Q: What does DFT (PBEsol) give for GaAl2As2Sb (Imm2) (ε_biax = +3.6% in the (010) plane, all other strains zero)?
A: The E(ε) − E(0) is 28.67 meV per atom and the mean in-plane stress σ∥ (positive = tensile) is 4.826 GPa.

Q: What does HSE06 hybrid DFT give for WTi3N4 (Pmm2)?
A: The net spin moment is 0.25 μB/atom.

Task: estimate the optB88-vdW result for BaMnSb (P4/nmm) (remark: not the ground state).
Answer: cell volume per atom 29.4 Å³ per atom

Q: What does DFT (PBEsol) give for MgPb3SnSe5 (R3m)?
A: The E_form is -0.64 eV/atom.

Q: What does PET-OMAD-S (machine-learned potential) give for LiAgPtSn (F-43m) (remark: without LO-TO splitting)?
A: The highest phonon wavenumber at q = 0 (without LO–TO splitting) is 326 cm⁻¹.

Task: estimate the HLE17 result for Ba3Sr3P3ICl2 (Cm).
Answer: theoretical Eg 2.13 eV

Task: estimate the PET-OMAD-S (machine-learned potential) result for Ta2TiSi2C5 (P3m1).
Answer: lowest zone-center optical phonon frequency (negative if imaginary) 61.57 cm⁻¹

Task: estimate the r2SCAN meta-GGA result for NbAuAl2 (P4/mmm) (+1% biaxial strain in the (100) plane).
Answer: cell volume per atom 16.3 Å³ per atom

Q: What does DFT-LDA give for Ba4Tl3InBiAs3 (Cm) (remark: doubtful: it includes the strain energy of another functional's geometry)?
A: The Ba4Tl3InAs4–Ba4Tl3InBi4 mixing energy (Cm endmembers as reference) is 9.509 meV per atom.

Task: estimate the PET-OMAD-S (machine-learned potential) result for CaCu4In (F-43m).
Answer: cell volume per atom 15.2 Å³ per atom

Task: estimate the DFT (PBEsol) result for MgCd2O3 (P-3m1) ((0001) biaxial strain, ε = -0.75%).
Answer: theoretical Eg 0.62 eV

Task: estimate the HSE06 hybrid DFT result for AgCdAsS4 (I-4).
Answer: theoretical Eg 2.52 eV

Q: What does r2SCAN meta-GGA give for Sc2HfN3 (Immm)?
A: The volumetric mass density is 7.533 g/cm^3, the average nearest-neighbor distance is 2.238 Å, the unit-cell parameter a is 3.187 Å, the unit cell dimension b is 4.491 Å, the unit-cell parameter c is 9.563 Å and the mean distance d_avg of the 6 nearest atoms from the Hf site is 2.235 Å.

Q: What does r2SCAN+D3(BJ) give for K3H2F (Immm) (3 GPa)?
A: The cell volume per atom is 18.3 Å³ per atom.

Q: What does DFT (PBEsol) give for NaNO2 (Imm2) (at 5 GPa)?
A: The lowest zone-center optical phonon frequency (negative if imaginary) is 168.0 cm⁻¹.

Task: estimate the PET-MAD-S 1.6 (machine-learned potential) result for GaAlPSb (Pmm2) ((010) biaxial strain, ε = +1%).
Answer: E(ε) − E(0) 1.830 meV per atom and mean in-plane stress σ∥ (positive = tensile) 1.213 GPa

Q: What does PET-OMat-S (machine-learned potential) give for L12 NbRh3 ((110) biaxial strain, ε = -3%)?
A: The cell volume per atom is 14.2 Å³ per atom.
Experimentally, unstrained NbRh3 (Pm-3m) has a volume of 14.43 Å³/atom (diffraction).

Task: estimate the HISS result for TaNbRu4Pt2 (I4/mmm) (remark: without LO-TO splitting).
Answer: highest phonon wavenumber at q = 0 (without LO–TO splitting) 262 cm⁻¹

Task: estimate the DFT (PBEsol) result for InGa2NAs2 (Cm).
Answer: bulk modulus B 82 GPa

Q: What does HSE12 give for CaMg5As4 (P-3m1) ((10-10) biaxial strain, ε = -3%)?
A: The theoretical lowest direct band-gap energy E_dir is 2.289 eV, the E(ε) − E(0) is 13.56 meV per atom and the mean in-plane stress σ∥ (positive = tensile) is -3.419 GPa.

Q: What does DFT-LDA give for SnSiTe3 (P-31m)?
A: The cell volume per atom is 29.3 Å³ per atom.

Q: What does DFT (PBEsol) give for CuAu-ordered CuAlS2 (9 GPa) (remark: doubtful: two programs disagree under PBEsol)?
A: The c-axis component of the lattice thermal conductivity tensor at 300 K is 6.863 W/m-K.

Task: estimate the r2SCAN+rVV10 result for Sr4GeS5 (I4) (4 GPa).
Answer: cell volume per atom 24.5 Å³ per atom

Task: estimate the DFT (PBEsol) result for CsKH2Br4 (I422).
Answer: electron effective mass m* 0.35 m_e